* As₂Mg₃ [Pn3̄m, #224]: PET-OMat-S (machine-learned potential) volume per atom 24.1 Å3/atom [expt.: volume = 22.70 Å³/atom (diffraction)]
* HgMg₃O₄ [Cmmm, #65]: PBE volume per atom 11.1 Å3/atom
* MoN₂O₂Y₂ [P6̄m2, #187], external pressure of 2.5 GPa: CHGNet 0.3.0 (machine-learned potential) volume per atom 13.8 Å3/atom
* AgHf₂LaO₆ [P4/mmm, #123], external pressure of 8 GPa: CHGNet 0.3.0 (machine-learned potential) volume per atom 13.2 Å3/atom
* Fe₅Ni₂Pt₃ [P4/mmm, #123], uniaxial strain ε = -0.75% along [100]: PET-OMat-S (machine-learned potential) volume per atom 12.7 Å3/atom
* Tl6ClBr5 [C2/m]: SevenNet-l3i5 (machine-learned potential) volume per atom 32.8 Å3/atom
* Ag6TeSe5 [P3m1]: PBE volume per atom 26.9 Å3/atom
* Cr2FeSi2P10 [P21/c]: PBE volume per atom 15.6 Å3/atom
* FeMn₂Pd [P4/mmm, #123]: PBEsol volume per atom 12.5 Å3/atom
* TaWCo6 [P-6m2], +1.5% biaxial strain in the (0001) plane: PBE volume per atom 12.0 Å3/atom
* TaSi4C3Ge2 [P3m1]: rVV10 volume per atom 14.7 Å3/atom
* CuGaS₂ [R3̄m, #166], -3% equibiaxial strain in (0001): r2SCAN volume per atom 15.0 Å3/atom [expt.: unstrained CuGaS2 (I-42d): volume = 18.72 Å³/atom (diffraction)]